Computed values

r²SCAN+D4 gives P4S3NH3 (P21/m) a volume of 18.7 A^3/atom.
DFT-r2SCAN predicts that Cs3H2PO3(HPO3) (Cm) has a volume of 18.9 A^3/atom.
DFT-r2SCAN gives Pt3Li4O8 (P4332) a volume of 10.1 A^3/atom.
DFT-r2SCAN predicts that BiIrAc2 (Fm-3m) (spin polarisation off) has a volume of 30.8 A^3/atom.
As measured, HfAgRbTe3 (P21/m) has a volume of 31.51 Å³/atom (diffraction). DFT-PBE gives HfAgRbTe3 (P21/m) a volume of 33.6 A^3/atom.
When HgCl (I4/mmm) is measured, the volume is 27.35 Å³/atom (diffraction). r²SCAN+rVV10 gives mercury monochloride (HgCl) (P62) a volume of 26.8 A^3/atom.
r²SCAN+rVV10 gives LiBaAs (P-6m2) a volume of 26.8 A^3/atom.
In the lab, BeCa2Si2O7 (P-421m) shows a volume of 11.50 Å³/atom (diffraction). DFT-r2SCAN predicts that gugiaite (BeCa2Si2O7) has a volume of 11.4 A^3/atom.
DFT-r2SCAN predicts that KYbC2O6 (C2/c) has a volume of 12.7 A^3/atom.
rev-vdW-DF2 gives GeBrCl (Cmc21) a volume of 28.5 A^3/atom.
r²SCAN+rVV10 predicts that AgPbSF (P4/nmm) has a volume of 18.6 A^3/atom.
r²SCAN+rVV10 predicts that In2Po2Te (R3m) has a volume of 35.7 A^3/atom.
r²SCAN+U predicts that HfCrRbF7 (Cmc21) has a volume of 14.9 A^3/atom.
DFT-r2SCAN predicts that CePt4In (F-43m) has a volume of 18.4 A^3/atom.
DFT-r2SCAN gives Pb7Tl2Cs6 (P1) a volume of 52.0 A^3/atom.
When Ag3AsS3 (R3c) is measured, the volume is 21.03 Å³/atom (300 K, diffraction). r²SCAN+rVV10 gives Ag3AsS3 (R3c) a volume of 20.9 A^3/atom.
DFT-HSE06 predicts that InTl3F6 (Fm-3m) has a volume of 20.9 A^3/atom.
When VO (Fm-3m) is measured, the volume is 8.57 Å³/atom (diffraction). DFT-r2SCAN predicts that vanadium(II) oxide (VO) (P63/mmc) has a volume of 9.6 A^3/atom.
As measured, Ca2MgWO6 (P21/c) has a volume of 11.60 Å³/atom (293 K, diffraction). DFT-r2SCAN predicts that calcium magnesium tungstate (Ca2MgWO6) (I4/m) has a volume of 11.6 A^3/atom.
DFT-r2SCAN predicts that ReCuBa2O6 (C2/c) (spin polarisation off) has a volume of 13.7 A^3/atom.
DFT-r2SCAN predicts that InBa2 (Pnma) has a volume of 44.7 A^3/atom.
DFT-r2SCAN predicts that SmCu2O4 (C2/c) has a volume of 11.3 A^3/atom.
DFT-HSE06 gives AuPbF8 (P-1) a volume of 16.6 A^3/atom.
DFT-PBE predicts that SnMnNaS4 (P2/m) has a volume of 22.3 A^3/atom.